Compound & Symmetry & Case & Functional & Remark & Result & experimental value \\
\hline
PdCuZn$_{2}$ & Fm$\bar{3}$m, cubic & - & SevenNet-0 (machine-learned potential) & - & elastic constant C11 115.9 GPa; elastic constant C12 125.9 GPa; elastic constant C44 32.68 GPa & - \\
B1 YN & - & +3% uniaxial strain along [001], other dimensions held & HSE06 hybrid DFT & - & calculated smallest direct gap 1.573 eV; energy relative to the unstrained cell 12.11 meV/atom; uniaxial stress, positive in tension 8.348 GPa & unstrained YN (Fm-3m): smallest direct gap = 1.45 eV (powder, optical absorption edge) \\
InSnBr$_{3}$ & C2/m, monoclinic & - & r²SCAN+SOC & - & formation energy -0.89 eV per atom & - \\
Pd4S & P-421c & +3.6% uniaxial strain along [100] & HSE06 hybrid DFT & without LO-TO splitting & highest zone-center phonon frequency 369 cm⁻¹ & - \\
YScInN$_{3}$ & Imm2, orthorhombic & -0.5% biaxial strain in the (001) plane & SCAN & - & calculated smallest direct gap 1.935 eV & - \\
Mg$_{2}$Cd$_{4}$ZnTe$_{7}$ & R3m, rhombohedral & - & vdW-DF-C09 & doubtful: it includes the strain energy of another functional's geometry & formation energy -0.44 eV per atom & - \\
MgLa$_{4}$Cu & P4/mmm, tetragonal & - & DFT (PBEsol) & doubtful & density of states within about 0.2 eV of the Fermi level 1.113 states/eV per atom & - \\
ZnTiO$_{3}$ & P$\bar{1}$, triclinic & +1% biaxial strain in the (001) plane & HSE06 hybrid DFT & - & calculated smallest direct gap 5.009 eV & unstrained ZnTiO3 (R-3): band gap = 3.1 eV \\